Calculated properties

orthorhombic GeO2 (space group No. 62) by DFT (r2SCAN) → mean atomic volume 12 Å3/atom [expt.: GeO2 (P42/mnm): volume = 9.21 Å³/atom (diffraction)]
hexagonal InF3 (space group No. 182), NM calculation by DFT (r2SCAN) → mean atomic volume 14 Å3/atom [expt.: InF3 (R-3c): volume = 15.19 Å³/atom (diffraction)]
CuAu2GeP2 (space group Pc) by r²SCAN+rVV10 → mean atomic volume 18 Å3/atom
monoclinic CaBi2SiO6 (space group No. 4) by DFT (r2SCAN) → mean atomic volume 14 Å3/atom
tetragonal TiFe2 (space group No. 139) by DFT (r2SCAN) → mean atomic volume 13 Å3/atom [expt.: TiFe2 (P63/mmc): volume = 13.00 Å³/atom (diffraction)]
cubic Mo2Fe3Si (space group No. 212) by DFT (r2SCAN) → mean atomic volume 13 Å3/atom
cubic KNa2Sb (space group No. 225) by HSEsol → mean atomic volume 28 Å3/atom
trigonal PbOs2O6 (space group No. 162) by hybrid DFT (HSE06) → mean atomic volume 14 Å3/atom
orthorhombic ZnMn2SiS5 (space group No. 35) by DFT (r2SCAN) → mean atomic volume 21 Å3/atom
monoclinic Li7O2 (space group No. 11) by DFT (r2SCAN) → mean atomic volume 13 Å3/atom
trigonal K3Ni3GeTa3O17 (space group No. 156) by DFT (r2SCAN) → mean atomic volume 11 Å3/atom
tetragonal MgMn3CoNi3 (space group No. 129) by DFT (r2SCAN) → mean atomic volume 12 Å3/atom